Calculated properties

WO3 in P-42_1m, +0.75% (001) biaxial strain; B3LYP; theoretical smallest direct gap 3.119 eV [measured: unstrained WO3 (P21/c): smallest direct gap = 3.5 eV (direct optical gap, photoelectrochemical)]
orthorhombic VInO4; DFT-HSE06; theoretical smallest direct gap 4.724 eV
B3 AlP; r2SCAN+D3(BJ)-ATM; theoretical smallest direct gap 3.998 eV [measured: smallest direct gap = 3.6 eV (298 K, at zone centre)]
InAl2PAs2 in P3m1; DFT-r2SCAN; theoretical smallest direct gap 1.482 eV
Bi4Sb2S3 in P-3m1; DD-r2SCANH; theoretical smallest direct gap 0.836 eV
Ga4In3P6As in R3m, ε_biax = +3% in the (0001) plane, all other strains zero; r2SCAN+D3(BJ); theoretical smallest direct gap 0.854 eV
BaWSe4 in I41/amd, -2% biaxial strain in the (001) plane; WC; theoretical smallest direct gap 0.893 eV
NaSbS2 in R3m; LC-ωPBE; theoretical smallest direct gap 6.004 eV [measured: NaSbS2 (alloy, Fm-3m): smallest direct gap = 2.0 eV (film, optical absorption)]